DFT results

| compound | space group | method | remark | ΔE_f [eV/atom] | experimental value |
|---|---|---|---|---|---|
| In₂La₂O₂Se₃S | Pmc2₁ | DFT-LDA | doubtful: it includes the strain energy of another functional's geometry | -1.8 | - |
| CaZnGe | P63/mmc | DFT-LDA | - | -0.6 | - |
| RbGaF4 | P4/mmm | PET-MAD-S 1.6 (machine-learned potential) | - | -3.0 | - |
| In4Al2NAs5 | Pm | DFT-LDA | doubtful: it includes the strain energy of another functional's geometry | -0.3 | - |
| K2LiP | R3m | r2SCAN meta-GGA | - | -0.4 | - |
| WTi | Pmm2 | HSE06 hybrid DFT | doubtful: it includes the strain energy of another functional's geometry | 0.1 | - |
| FeNi2Ge | Fm-3m | DFT-LDA | - | -0.2 | FeNi2Ge (alloy, Pm-3m): formation enthalpy -103.2 kJ/mol, or -0.2674 eV/atom (high-temperature direct reaction calorimetry) |
| CaBr₂Cl₂ | P1̄ | DFT (PBEsol) | - | -1.5 | - |
| IrLiSe₂ | P3̄m1 | DFT (PBEsol) | - | -0.6 | - |
| PbTiSr₂O₆ | Fm3̄m | MACE-MPA-0 (machine-learned potential) | - | -2.5 | - |
| LiBC₄As₄ | P4̄3m | HSE06 hybrid DFT | - | 1.1 | - |
| AlCdPSe | R3m | DFT-LDA | - | -0.5 | - |
| Mg₃CaSr₂ | P4/mmm | DFT (PBEsol) | - | -0.1 | - |
| SnAlSe₃ | P3̄1m | PBEsol+D3(BJ) | - | -0.5 | - |
| ScZrW4 | F-43m | DFT-LDA | doubtful: it includes the strain energy of another functional's geometry | 0.0 | - |
| AlGa₂YN₄ | I4̄ | HSE06 hybrid DFT | doubtful: it includes the strain energy of another functional's geometry | -0.9 | - |